| formula | symmetry | system | functional | remark | result | measured |
|---|---|---|---|---|---|---|
| Be3Mn3Se4Te2 | P3m1 | - | r2SCAN+rVV10 | not the ground state | density of electronic states g(E) within roughly 0.4 eV on either side of the Fermi level 0.217 states/eV per atom; spin polarisation in the vicinity of the Fermi level -73.88 %; maximum local spin moment 4.453 μB | - |
| Ca2ScTaO6 (calcium scandium tantalum oxide) | R-3 | - | DFT (PBEsol) | - | C13 88.72 GPa; C33 234.0 GPa; C44 10.43 GPa; Poisson's ratio νH in the Hill approximation 0.391 | - |
| NaYRuH6 (sodium yttrium ruthenium hydride) | F-43m | - | evGW0@r2SCAN | - | calculated minimum direct band gap 4.148 eV | - |
| Ti3InB | Pm-3m | - | LAK | - | heat of formation -0.42 eV/atom | - |
| intermetallic MgIr2In | P4/mmm | - | DFT (PBEsol) | - | wavenumber of the lowest-lying optical phonon at the Brillouin zone centre (negative if imaginary) 65.80 cm-1; phonon-limited basal-plane resistivity at 300 K 3.581 μΩ-cm; phonon resistivity ρph parallel to c at T = 300 K 3.489 μΩ-cm; λ 0.114; electronic mean free path ℓ at 300 K 34.39 nm | - |
| Al4As3P | R3m | under biaxial strain of +2% in the (0001) plane | PET-OMAD-S (machine-learned potential) | - | average volume per atom 22.9 A^3/atom | - |
| As3H4PRa4 | R3m | - | TM | - | electron effective mass 0.47 m_0 | - |
| intermetallic Hf2V3Co | R-3m | under uniaxial strain of -1% in the [11-20] direction | HSE06 hybrid DFT | - | density of electronic states g(E) within roughly 0.2 eV on either side of the Fermi level 0.288 states/eV per atom; strain-induced change in total energy 0.781 meV/atom; uniaxial tensile stress (negative in compression) -1.595 GPa | - |
| intermetallic Cu3RhAl4 | Cmmm | - | DFT-LDA | - | heat of formation -0.46 eV/atom | - |
| Ag2GeTe3 | Imm2 | - | DFT (PBEsol) | - | θD from elastic constants 160.9 K | - |
| Br2ClHRb4 | P2/m | - | r2SCAN meta-GGA | - | average volume per atom 37.1 A^3/atom | - |
| AsCa3La3P2S3 | Cm | - | DFT (PBEsol) | - | heat of formation -1.81 eV/atom | - |
| BaSi2 | P6/mmm | +1% uniaxial strain along [11-20] | MACE-MPA-0 (machine-learned potential) | - | wavenumber of the lowest-lying optical phonon at the Brillouin zone centre (negative if imaginary) -93.72 cm-1 | - |
| Ge3Si2Sn3 | Pmm2 | - | LAK | doubtful: it includes the strain energy of another functional's geometry | heat of formation 0.15 eV/atom | - |
| intermetallic Hf2MnFeRu4 | I4/mmm | - | r2SCAN meta-GGA | - | heat of formation -0.42 eV/atom | - |
| FrLiHgTeSe | C2221 | - | r2SCAN meta-GGA | - | orientationally averaged effective hole mass (harmonic average) 0.403 m_0; highest zone-center phonon frequency of the computed cell 283.3 cm-1; ΔE_mix vs. I-4m2 FrLiHgSe2 and I-4m2 FrLiHgTe2 8.726 meV/atom | - |
| intermetallic Ru2Cu | I4/mmm | same cell size and shape as Ru2Pt | r2SCAN+SOC | - | density of electronic states g(E) within roughly 0.2 eV on either side of the Fermi level 0.887 states/eV per atom; average vF 4.804 10⁵ m/s | - |
| Ba2Er2O5 (barium erbium oxide) | C2/m | under biaxial strain of +2.25% in the (010) plane | DFT (PBEsol) | - | maximum local spin moment 2.861 μB; strain-induced change in total energy 5.700 meV/atom; avg. in-plane stress (+ = tension) 2.379 GPa | - |
| BS3Sc | C2/m | - | DFT (PBEsol) | - | bulk elastic modulus 85 GPa | - |
| intermetallic CoNi7 | Fm-3m | - | DFT (PBEsol) | - | maximum local spin moment 1.692 μB; Poisson's ratio νH in the Hill approximation 0.291; longitudinal sound velocity vl (polycrystalline) 6.426 km/s; shear sound speed (polycrystalline) 3.490 km/s; θD from elastic constants 531.4 K | - |
| Al2O7Si2 | C2/m | - | r2SCAN+D3(BJ) | - | average volume per atom 9.7 A^3/atom | - |
| intermetallic Ti3Mo5 | Cmmm | - | HSE06 hybrid DFT | - | heat of formation -0.01 eV/atom | - |
| STeZn2 | P-4m2 | under uniaxial strain of -0.8% in the [001] direction | r2SCAN meta-GGA | - | a 4.091 Å; lattice constant c 5.680 Å; D_calc 5.074 g/cc; average distance from each atom to its closest neighbor 2.443 Å; shortest center-to-vertex distance in the S coordination polyhedron 2.393 Å; longest S bond length in the first coordination shell 2.393 Å | - |
| AlSiP | R3m | +1.5% biaxial strain in the (11-20) plane | AK13 | - | calculated band gap 2.08 eV | - |
| intermetallic Cr2WRh9 | P-3m1 | - | r2SCAN meta-GGA | - | density of electronic states g(E) within roughly 0.4 eV on either side of the Fermi level 0.891 states/eV per atom; spin polarisation in the vicinity of the Fermi level 29.34 %; maximum local spin moment 2.845 μB | - |
| intermetallic Mo2Al | Cmcm | - | PET-OMat-S (machine-learned potential) | - | GH 64.14 GPa; isotropic Young's modulus in the Voigt–Reuss–Hill (VRH) scheme 172.5 GPa; Poisson's ratio νH in the Hill approximation 0.344; longitudinal sound velocity vl (polycrystalline) 5.894 km/s; shear sound speed (polycrystalline) 2.872 km/s; θD from elastic constants 384.6 K | - |
| PbNb2O6 | C2/m | -1.5% biaxial strain in the (001) plane | DFT (PBEsol) | without LO-TO splitting | highest-frequency Γ mode without LO–TO splitting 819 cm-1 | - |
| SrP2O6 | C2/m | - | TASK | - | calculated band gap 6.29 eV | SrP2O6 (amorphous): optical gap = 6.8 eV (VUV transmission edge) |
| Se4Sn2Te2V | C2/m | same cell size and shape as VPt2Se4Te2 | r2SCAN+rVV10 | - | average distance from each atom to its closest neighbor 2.580 Å; average Sn-site bond length (6 nearest neighbors) 2.735 Å | - |
| Li2AgBiS4 (lithium silver bismuth sulfide) | I-42m | - | RPA@r2SCAN | - | heat of formation -0.66 eV/atom | - |
| NbVN (niobium vanadium nitride) | P4/nmm | - | SevenNet-l3i5 (machine-learned potential) | - | wavenumber of the lowest-lying optical phonon at the Brillouin zone centre (negative if imaginary) 97.41 cm-1 | - |
| CdO | Fm-3m | - | vdW-DF3-opt1 | - | average volume per atom 13.0 A^3/atom | volume = 12.94 Å³/atom (diffraction) |